Simulation summary

According to PBEsol, the Ti-Mo compound Ti₃Mo₅ [Im-3m] has a volume of 15.2 Å³/atom.
At the PBEsol level, Sr2Ga2Ge [C2/m] shows a volume of 26.3 Å³/atom.
At the vdW-DF level, the Ba-Ca-Pd-Ag compound BaCaPdAg [C2] shows a volume of 30.6 Å³/atom.
According to r²SCAN+rVV10, the Co-Cu-Al compound Co₃CuAl₄ [P2/m] has a volume of 11.8 Å³/atom.
At the PBEsol level, CdZn2STe2 [Cm] shows a volume of 26.7 Å³/atom.
At the MACE-MPA-0 (machine-learned potential) level, ThNiAl [P-62m] shows a volume of 19.4 Å³/atom.
At the r²SCAN level, Ba₄GeTeI₂ [P2/m] shows a volume of 44.9 Å³/atom.
According to PBEsol, Mo2S3 [P21/m] has a volume of 15.9 Å³/atom. Experiment gives it a volume of 16.48 Å³/atom (diffraction).
According to PET-OMat-S (machine-learned potential), In₅GaP₆ (indium gallium phosphide) [Pm] has a volume of 25.5 Å³/atom.
According to PET-MAD-S 1.6+D3(BJ) (machine-learned potential), KBr₃ (potassium tribromide) [R-3m] has a volume of 44.7 Å³/atom.
At the HSE06 level, InGaAl₄Sb₆ (indium gallium aluminum antimonide) [Cm] shows a volume of 30.2 Å³/atom.
According to r²SCAN, Li₃PS₃O [Cm] has a volume of 17.0 Å³/atom.